DFT results

formula & symmetry & case & experiment & method & result \\
\hline
Sc-Nb-Ni compound Sc$_3$Nb$_2$Ni$_{15}$ & No. 166 & - & - & DFT (PBE) & cell volume per atom 12.6 Å³/atom \\
La-Rh-Sn compound LaRhSn$_2$ & No. 63 & - & - & DFT (PBE) & elastic shear modulus 31.3 GPa; E-modulus 83 GPa \\
Hf$_5$GeC$_4$ & No. 194 & - & - & DFT (PBE) & bulk modulus K 193 GPa \\
Gd-Cu-Al compound GdCu$_3$Al$_2$ & No. 65 & - & - & r2SCAN meta-GGA & ΔE$_f$ -0.42 eV atom⁻¹ \\
potassium silver fluoride KAg$_2$F$_7$ & No. 5 & - & - & r2SCAN meta-GGA & ΔE$_f$ -1.58 eV atom⁻¹ \\
LiCuSe & F-43m & - & - & r2SCAN meta-GGA & ΔE$_f$ -0.74 eV atom⁻¹ \\
strontium lutetium tantalum oxide Sr$_2$LuTaO$_6$ & No. 12 & - & - & r2SCAN meta-GGA & crystal density 7.52 g cm⁻³; decomposition energy ΔE$_d$ (compound minus competing phases) 6 meV atom⁻¹; cohesive energy per atom 6.74 eV atom⁻¹ \\
K$_3$BS$_3$ & No. 11 & - & - & DFT (PBE) & ΔE$_f$ -1.04 eV atom⁻¹ \\
FeCo5Pt2 & P4/mmm & - & - & r2SCAN meta-GGA & site magnetic moment (max.) 3.17 μB; magnetization 1.61 T; magnitude of the spin polarisation P at the Fermi energy 65 %; ferromagnetic stabilization energy relative to the lowest competing magnetic order 148 meV per magnetic atom \\
KLiZnS2 & I-4m2 & - & - & G0W0 with the Bethe-Salpeter equation (from r²SCAN) & computed G0W0+BSE optical gap 4.17 eV; lowest direct exciton energy (G0W0+BSE) 4.23 eV; computed exciton binding energy included in the optical gap 0.25 eV \\
barium tungsten nitride BaW$_3$N$_6$ & No. 193 & - & - & r2SCAN meta-GGA & cell volume per atom 15.0 Å³/atom \\
CNCl (cyanogen chloride) & No. 59 & - & volume 21.63 Å³/atom (diffraction) & r2SCAN meta-GGA & cell volume per atom 21.0 Å³/atom \\
lithium copper niobium bromide LiCuNbBr$_7$ & No. 1 & - & - & r²SCAN+rVV10 & net spin moment 0.00 Bohr magnetons per atom \\
NaHF2 & I4/m & no spin & NaHF2 (R-3m): density 2.14 g/cm³ & DFT (PBE) & crystal density 1.42 g cm⁻³; cohesive energy per atom 3.63 eV atom⁻¹ \\
Co3F8 & Cmmm & - & - & G0W0@HSE06 & minimum spin-conserving direct band gap (HSE06+G0W0) 5.02 eV; energy separation between spin-up and spin-down conduction band minima from one-shot GW on HSE06 3.36 eV; bandgap from single-shot GW on top of HSE06 3.70 eV; exchange splitting of the valence band maximum from G0W0 on top of HSE06 1.23 eV \\
cesium lithium iron fluoride CsLi$_2$FeF$_6$ & No. 44 & - & - & HSE06 hybrid DFT & HSE06 band gap reduction on ferromagnetic spin alignment 0.14 eV; FM-state bandgap (HSE06) 5.33 eV \\